r2SCAN+rVV10 gives RbMgBiCl<sub>6</sub> in #149 a formation energy of -1.81 eV per atom.
r2SCAN+rVV10 predicts that GeSeH2 in Cm has a calculated smallest direct gap of 2.720 eV.
PET-MAD-S 1.6+D3(BJ) (machine-learned potential) gives InGaI<sub>6</sub> in #5 a shear modulus (Hill average) of 9.31 GPa, a Young's modulus (Hill average) of 23.15 GPa and a Poisson's ratio (Hill average) of 0.243.
DFT (r2SCAN) predicts that Cu<sub>2</sub>CdSnSSe<sub>3</sub> in #8 has a volume of 23.7 Å³ per atom.
PET-MAD-S 1.6 (machine-learned potential) gives CdSrMgMoO<sub>6</sub> in #216 a volume of 12.0 Å³ per atom.
DFT-LDA predicts that Hf3SeS2 in Cmcm has a density of states within about 0.4 eV of the Fermi level of 0.331 states/eV per atom.
DFT (PBEsol) gives Ti2Pt in C2/m a calculated band gap of 0.00 eV.
LAK predicts that CoNi<sub>3</sub>Pt<sub>2</sub> in #156 has a magnetic moment of 0.82 μB per atom.
evGW0@r2SCAN predicts that Sb<sub>4</sub>S<sub>4</sub>I<sub>3</sub>Cl in #8 (at the lattice parameters of Sb<sub>4</sub>Se<sub>4</sub>I<sub>3</sub>Cl) has a calculated smallest direct gap of 1.788 eV.
DFT (PBEsol) predicts that HfIrCoAl in #216 has a density of states within about 0.2 eV of the Fermi level of 0.382 states/eV per atom, a mean Fermi velocity of 3.837 10⁵ m/s, a spin polarisation near the Fermi level of 48.37 %, a shear modulus (Hill average) of 82.49 GPa, a Young's modulus (Hill average) of 218.4 GPa and an elastic constant C11 of 282.5 GPa.
PBEsol+DMFT predicts that NbAs in #109 (+2.4% (100) biaxial strain) has a calculated band gap of 0.00 eV. When unstrained NbAs (I41md) is measured, the band gap is 0 eV (metallic, no gap).
hybrid DFT (HSE06) predicts that V<sub>4</sub>Ta in #166 (remark: doubtful: it includes the strain energy of another functional's geometry) has a formation energy of 0.04 eV per atom.
HSE12 predicts that Ti2TaSn in Fm-3m has a calculated band gap of 0.00 eV.
DFT-LDA predicts that InAl3As2P2 in P3m1 has a lowest optical phonon at the zone centre (negative if imaginary) of 51.36 cm⁻¹.
MACE-MPA-0 (machine-learned potential) predicts that SnMo<sub>3</sub>Se<sub>8</sub> in #148 has a bulk modulus of 82 GPa.
DFT (PBEsol) predicts that NbW<sub>2</sub> in #67 has a phonon-limited resistivity at 300 K of 6.8 μΩ cm.
r2SCAN-L gives CdMg<sub>3</sub>O<sub>4</sub> in #115 a volume of 12.9 Å³ per atom.
DFT-LDA gives HfRuBr<sub>6</sub> in #162 a hole mass (harmonic mean over directions) of 5.339 m_e and a highest zone-centre vibration of the computed cell of 264.1 cm⁻¹.
DFT (PBEsol) gives Ta2V3Nb in R-3m (remark: without LO-TO splitting) a highest zone-center phonon of 383 cm⁻¹.
rev-vdW-DF2 gives TiIrCo<sub>4</sub> in #216 a calculated band gap of 0.00 eV.
hybrid DFT (HSE06) gives AgAl<sub>2</sub>S<sub>3</sub>I in #8 a calculated smallest direct gap of 2.915 eV.
hybrid DFT (HSE06) predicts that BaGaInS4 in P4/nbm (on the lattice of SrGaInS4) has a calculated band gap of 3.36 eV.
DFT (PBEsol) gives NaHgPS4 in I-4 an electron effective mass of 0.43 electron masses.
DFT (PBEsol) gives YSi<sub>2</sub>TaO<sub>8</sub> in #119 a calculated smallest direct gap of 3.658 eV.